Calculated properties

Au2Ag2Ga (space group C2/c); r²SCAN; cell volume per atom 17.2 Å³ per atom
B2 iron monosilicide; LDA; cell volume per atom 10.0 Å³ per atom
CaAuBi (space group P63/mmc); GGA-PBEsol; cell volume per atom 26.5 Å³ per atom [measured: CaAuBi (F-43m): volume 26.80 Å³/atom (diffraction)]
Mg₃WPd₁₂ (space group P4/mmm), under 3 GPa pressure; MACE-MPA-0 (machine-learned potential); cell volume per atom 15.3 Å³ per atom